DFT-r2SCAN gives CuInAl₄S₈ (F-43m) a volume of 18 Å³ per atom.
DFT-r2SCAN predicts that Ca₂Au₆Sn (P-3m1) has a volume of 22 Å³ per atom.
r²SCAN+rVV10 gives Sc₂BiTe (P-6m2) a volume of 26 Å³ per atom.
DFT-r2SCAN predicts that Ca₃Ir₂Ga₂ (Pbcm) has a volume of 22 Å³ per atom.
r²SCAN+rVV10 gives BaInBi (P3m1) a volume of 37 Å³ per atom.
r²SCAN+rVV10 predicts that Sc₃GeN₂ (P6₃/mmc) has a volume of 14 Å³ per atom.
r²SCAN+rVV10 predicts that GaAlAsP (R3m) has a volume of 21 Å³ per atom.
r²SCANh gives Sc17AlMo3O36 (P1) a volume of 11 Å³ per atom.
r²SCAN+rVV10 gives Y₁₀CoAl₃ (P6₃/mmc) a volume of 27 Å³ per atom.
DFT-r2SCAN predicts that CrCoP (Pnma) has a volume of 11 Å³ per atom.
DFT-r2SCAN gives TaMo₇ (Immm) a volume of 16 Å³ per atom.
DFT-r2SCAN gives bilayer strontium ruthenate (I4/mmm) a volume of 13 Å³ per atom. Experimentally, it has a volume of 12.96 Å³/atom (diffraction).
DFT-r2SCAN gives BaIn₂Te₂Se₂ (Cccm) a volume of 36 Å³ per atom.
r²SCANh gives Cu₈In₇AlSe₈S₈ (C2) a volume of 22 Å³ per atom.
DFT-r2SCAN gives Zr₃Ni₂Ge₃ (Cmcm) a volume of 16 Å³ per atom.
HSE06+D3 predicts that wurtzite InAs (P63mc) has a volume of 27 Å³ per atom. In the lab, InAs (F-43m) shows a volume of 27.79 Å³/atom (diffraction).
r²SCAN+rVV10 gives Mn4FeGa (Immm) a volume of 13 Å³ per atom.
DFT-r2SCAN predicts that ZrAl₂Ge (P4/mmm) has a volume of 17 Å³ per atom.
DFT-r2SCAN predicts that La₂SiO₄Se (Pbcm) has a volume of 16 Å³ per atom.
DFT-r2SCAN gives Li₅Ti₃O₈ (R-3m) a volume of 9 Å³ per atom.
r²SCAN+rVV10 predicts that Y₂CS (R-3m) has a volume of 19 Å³ per atom.
DFT-r2SCAN predicts that PaNi3 (R-3m) has a volume of 14 Å³ per atom.
DFT-r2SCAN gives Dy₃Hg₅In (P6₃/mcm) a volume of 24 Å³ per atom.
DFT (LDA) gives Hf₈SbTe₇Se₃₂ (C2/m) a volume of 25 Å³ per atom.